rev-vdW-DF2 gives zinc blende GaAs in F4̄3m a calculated least direct gap of 0.18 eV. In experiments on it, the band gap is 1.42 eV (300 K).
B3LYP gives TiOBr in Pmmn (remark: it relaxed far from the starting structure) a calculated least direct gap of 2.57 eV. In the lab, TiOBr (Pmmn) shows a band gap of 1.65 eV.
revTPSS predicts that ZnCr2Se4 in Fd-3m has a calculated least direct gap of 0.28 eV. When it is measured, the optical gap is 1.28 eV (at room temperature, by optical measurement, on a single crystal).
B3LYP predicts that chalcopyrite ZnSiP₂ has a calculated least direct gap of 2.68 eV. As measured, it has a smallest direct gap of 2.96 eV (chalcopyrite, 298 K, at Gamma).